Simulation summary

[DFT (LDA)] orthorhombic Pd-Pt-Ni compound PdPtNi6 (Pmm2, No. 25), FM state: magnetization M = 0.57 μ_B/atom
[SevenNet-0+D3(BJ) (machine-learned potential)] tetragonal strontium titanium lead oxide (Sr2TiPbO6) (I4/m, No. 87) (remark: without LO-TO splitting): highest phonon wavenumber at q = 0 (without LO–TO splitting) = 739 cm⁻¹
[DFT-PBE] rhombohedral Cd3Mg4S4Se3 (R3m, No. 160): theoretical bandgap energy = 1.24 eV
[MACE-MPA-0 (machine-learned potential)] cubic Y-Cd compound YCd (Pm-3m, No. 221): average volume per atom = 26.4 Å^3/atom [experiment: volume 25.72 Å³/atom (diffraction)]
[GFN1-xTB (tight binding)] monoclinic iridium cobalt nickel silicide (IrCo2NiSi8) (C2/m, No. 12): GH = 28.77 GPa, Young's modulus (Voigt–Reuss–Hill average) = 80.81 GPa, Poisson's ratio (Voigt–Reuss–Hill average) = 0.404, longitudinal wave speed cL in a polycrystal = 5.638 km/s, polycrystalline transverse sound velocity = 2.260 km/s, θD from elastic constants = 312.0 K
[DFT-PBE] monoclinic Co-Al compound CoAl5 (P2/m, No. 10): unit cell dimension a = 4.760 angstrom, lattice parameter b = 2.838 angstrom, cell parameter along the c axis = 6.519 angstrom, volumetric mass density = 3.655 g/cm3, mean nearest-neighbour distance = 2.614 angstrom, lattice angle β of the conventional cell = 90.85 deg
[DFT-PBEsol] tetragonal indium gallium aluminum arsenide (In3Ga2AlAs6) (P-4m2, No. 115): average volume per atom = 25.4 Å^3/atom
[rSCAN] HfSSe, sheet (remark: doubtful): electron affinity χ = 5.02 eV
[DFT-PBE] HfZr2TiO8 (Cm), +1.5% biaxial strain in the (010) plane, other dimensions held: theoretical minimum direct energy gap = 2.970 eV
[DFT-PBE] HfSnSe4, sheet, -0.5% biaxial strain in its plane: theoretical bandgap energy = 0.00 eV
[DFT-PBE] tetragonal GeSe2 (I-42d, No. 122), +4.5% strain along the [001] axis, no transverse cell relaxation: lowest zone-centre optic mode frequency (negative when imaginary) = 44.00 cm⁻¹
[rigid-ion Morse (force field)] monoclinic magnesium zinc oxide (Mg5ZnO6) (C2/m, No. 12), +0.75% equibiaxial strain in (010): E_strained − E_unstrained = 1.151 meV atom⁻¹, average in-plane stress (tensile positive) = 2.550 GPa
[DFT-PBEsol] hexagonal TaNb2CN2 (P-6m2, No. 187), +4.5% equibiaxial strain in (0001): DOS near EF (about ±0.2 eV) = 0.449 states/eV per atom, E_strained − E_unstrained = 92.87 meV atom⁻¹, average in-plane stress (tensile positive) = 28.24 GPa
[DFT-PBEsol] rhombohedral AsAlNSb (R3m, No. 160), at the lattice parameters of InAlNSb: theoretical bandgap energy = 0.00 eV
[SevenNet-l3i5 (machine-learned potential)] tetragonal cesium silver oxide (CsAgO) (I4/mmm, No. 139), relaxed from I-4m2: ΔEf = -0.78 eV per atom
[rev-vdW-DF2] trigonal Al3B3N5As (P3m1, No. 156): volumetric mass density = 3.663 g/cm3, mean nearest-neighbour distance = 1.732 angstrom, unit cell dimension a = 2.798 angstrom, cell parameter along the c axis = 17.28 angstrom, average first-shell bond length around the Al site = 1.815 angstrom